Simulation summary

Within HSE06, BeGaAlSe4 (I-4) (+1.6% biaxial strain in the (001) plane) (remark: without LO-TO splitting) is found to have an ω_max(Γ) of 491 cm^-1.

Pb2MgSnSe4 (P2/m) (on the lattice of Pb2CdSnSe4) was studied in r2SCAN (remark: without LO-TO splitting), where its ω_max(Γ) equals 177 cm^-1.

Within PET-OMat-S (machine-learned potential), Cu3Co4Ge2 (P-3m1) (remark: without LO-TO splitting) is found to have an ω_max(Γ) of 258 cm^-1.

AsAu2Na4P (Amm2) was studied in HSE06 (remark: without LO-TO splitting), where its ω_max(Γ) equals 328 cm^-1.

Pb3ZnS4 (P4/mmm) was studied in HSE06 (remark: without LO-TO splitting), where its ω_max(Γ) equals 324 cm^-1.

Within r2SCAN, Nb4Pd (C2/m) (remark: without LO-TO splitting) is found to have an ω_max(Γ) of 219 cm^-1.

As3Ba2BiFe2Rh2 (C2) was studied in PBEsol (remark: without LO-TO splitting), where its ω_max(Γ) equals 288 cm^-1.

Within HSE12s, As2Cu2Zr (P-3m1) (remark: without LO-TO splitting) is found to have an ω_max(Γ) of 219 cm^-1.

Within rVV10, MoSe4Zr (P-6m2) (remark: without LO-TO splitting) is found to have an ω_max(Γ) of 294 cm^-1.

B4P3Sb (P3m1) (+1% strain along [1-100], no Poisson relaxation) was studied in r2SCAN (remark: without LO-TO splitting), where its ω_max(Γ) equals 793 cm^-1.

Within PBEsol, Mg5Se4Te (Immm) (remark: without LO-TO splitting) is found to have an ω_max(Γ) of 290 cm^-1.

Within MACE-MPA-0 (machine-learned potential), Ag4Ga2ScZr (P-6m2) (remark: without LO-TO splitting) is found to have an ω_max(Γ) of 201 cm^-1.

Within HSE06, Ti3W5 (Cmmm) (remark: without LO-TO splitting) is found to have an ω_max(Γ) of 293 cm^-1.

K3NbO4 (I4/mmm) was studied in optB88-vdW (remark: without LO-TO splitting), where its ω_max(Γ) equals 737 cm^-1.

Within r2SCAN, AlNbO4 (I-4m2) (biaxial ε∥ = +1%, (001) plane) (remark: without LO-TO splitting) is found to have an ω_max(Γ) of 684 cm^-1.

GePb3 (I-42d) was studied in MACE-MPA-0 (machine-learned potential) (remark: without LO-TO splitting), where its ω_max(Γ) equals 163 cm^-1.

CaO6SrZr2 (Imm2) was studied in r2SCAN (remark: without LO-TO splitting), where its ω_max(Γ) equals 792 cm^-1.

Within PET-OMAD-S (machine-learned potential), TiSi4C5 (I-4) (remark: without LO-TO splitting) is found to have an ω_max(Γ) of 794 cm^-1.

AlHfIrRu (F-43m) (+2% strain along [111], no Poisson relaxation) was studied in PBEsol (remark: without LO-TO splitting), where its ω_max(Γ) equals 279 cm^-1.

Within r2SCAN, As2B3InSb2 (P-4m2) (remark: without LO-TO splitting) is found to have an ω_max(Γ) of 613 cm^-1.

C4CaY (Cmmm) was studied in optB88-vdW (remark: without LO-TO splitting), where its ω_max(Γ) equals 1766 cm^-1.

MgO6Sc2Sn (R3) was studied in PBEsol (remark: without LO-TO splitting), where its ω_max(Γ) equals 633 cm^-1.

Within HSE06, Mn2PtGe (P4/mmm) (-2.4% uniaxial strain along [100]) (remark: without LO-TO splitting) is found to have an ω_max(Γ) of 243 cm^-1.

coesite (O2Si) (C2/c) (biaxial ε∥ = +0.5%, (010) plane) was studied in r2SCAN (remark: without LO-TO splitting), where its ω_max(Γ) equals 1222 cm^-1. As measured, unstrained O2Si (rutile (stishovite), P42/mnm) has a highest zone-centre phonon of 967 cm⁻¹ (Raman scattering).

Pd3W (I4/mmm) (+2% strain along [110], no Poisson relaxation) was studied in PBEsol (remark: without LO-TO splitting), where its ω_max(Γ) equals 229 cm^-1.

Within SOGGA, Mo3In (P4/mmm) (remark: without LO-TO splitting) is found to have an ω_max(Γ) of 274 cm^-1.

Within r2SCAN, BeCdO4Zn2 (R3m) (remark: without LO-TO splitting) is found to have an ω_max(Γ) of 947 cm^-1.

Within PBEsol, Ga2O4Zn spinel (P = 1.5 GPa) (remark: without LO-TO splitting) is found to have an ω_max(Γ) of 690 cm^-1. Experiment gives Ga2O4Zn (Fd-3m) at ambient pressure a highest zone-centre phonon of 706 cm⁻¹ (powder, Raman).

Within LDA, GeSi2Sn3 (Imm2) (biaxial ε∥ = -1.5%, (001) plane) (remark: without LO-TO splitting) is found to have an ω_max(Γ) of 398 cm^-1.

Within SevenNet-0 (machine-learned potential), HgCd4Se2Te3 (R3m) (remark: without LO-TO splitting) is found to have an ω_max(Γ) of 165 cm^-1.

BaWF6 (Fm-3m) (-2% uniaxial strain along [001]) was studied in SevenNet-l3i5 (machine-learned potential) (remark: without LO-TO splitting), where its ω_max(Γ) equals 613 cm^-1.

CsCl-type AlFe was studied in HSE06 (remark: without LO-TO splitting), where its ω_max(Γ) equals 336 cm^-1.